First-principles data

Q: What does r2SCAN+rVV10 give for Al1 Li1 Se1 Te1 [Pna21]?
A: The bulk elastic modulus is 35 GPa.

Q: What does r2SCAN meta-GGA give for Ba2 Hf1 N2 O7 Ti4 [I4/mmm]?
A: The bulk elastic modulus is 175 GPa.

Q: What does r2SCAN meta-GGA give for barium tetragermanate [C2]?
A: The bulk elastic modulus is 126 GPa.

Task: estimate the r2SCAN+rVV10 result for Cu1 K1 P1 Rb1 [Pbcm].
Answer: bulk elastic modulus 26 GPa

Q: What does r2SCAN meta-GGA give for Cu2 Hf1 P2 [P-3m1]?
A: The bulk elastic modulus is 140 GPa.

Q: What does r2SCAN+rVV10 give for CsHf2Te3Se [P21/m]?
A: The bulk elastic modulus is 28 GPa.

Q: What does r2SCAN meta-GGA give for Ge2 Se1 Si2 Ti3 [I-4m2]?
A: The bulk elastic modulus is 125 GPa.

Q: What does r2SCAN+rVV10 give for Ge4 Se1 [Cmcm]?
A: The bulk elastic modulus is 47 GPa.

Task: estimate the r2SCAN meta-GGA result for Al2 Fe3 [Pmmm].
Answer: bulk elastic modulus 100 GPa

Q: What does r2SCAN meta-GGA give for La3GaO [Pm-3m]?
A: The bulk elastic modulus is 72 GPa.

Task: estimate the r2SCAN meta-GGA result for dititanium carbide [P-3m1].
Answer: bulk elastic modulus 144 GPa

Task: estimate the r2SCAN meta-GGA result for Co3 Sb3 Sc1 Zr2 [Imm2].
Answer: bulk elastic modulus 134 GPa

Q: What does r2SCAN meta-GGA give for Na2ZrO3 [C2/c]?
A: The bulk elastic modulus is 92 GPa.

Task: estimate the r2SCAN+U result for Nb16 Ni7 O48 V1 [C2].
Answer: bulk elastic modulus 165 GPa

Q: What does r2SCAN meta-GGA give for KPd2 [Fd-3m]?
A: The bulk elastic modulus is 73 GPa.

Task: estimate the r2SCAN+U+rVV10 result for wolframite-type nickel molybdate.
Answer: bulk elastic modulus 173 GPa

Task: estimate the r2SCAN meta-GGA result for Al5 O12 Sc3 [Ia-3d].
Answer: bulk elastic modulus 194 GPa

Task: estimate the r2SCAN+rVV10 result for rock-salt cadmium sulfide [Fm-3m].
Answer: bulk elastic modulus 86 GPa
When CdS (wurtzite, P63mc) is measured, the bulk modulus is 62 GPa (298 K).

Q: What does r2SCAN+U give for Ge3 Ni3 O12 V2 [C2/m]?
A: The bulk elastic modulus is 191 GPa.

Task: estimate the r2SCAN meta-GGA result for Co1 Rh2 Zn1 [P4/mmm].
Answer: bulk elastic modulus 206 GPa

Task: estimate the r2SCAN meta-GGA result for Ir4 Sb3 Sn1 [Pmm2].
Answer: bulk elastic modulus 177 GPa

Task: estimate the r2SCAN+rVV10 result for Ga4 Se7 Sr1 [Pmn21].
Answer: bulk elastic modulus 25 GPa

Task: estimate the r2SCAN meta-GGA result for spinel LiTi2O4 [Fd-3m].
Answer: bulk elastic modulus 140 GPa

Q: What does r2SCAN meta-GGA give for Sm2Zr2O7 [Fd-3m]?
A: The bulk elastic modulus is 178 GPa.
Experimentally, it has a bulk modulus of 173 GPa (ultrasonic pulse-echo).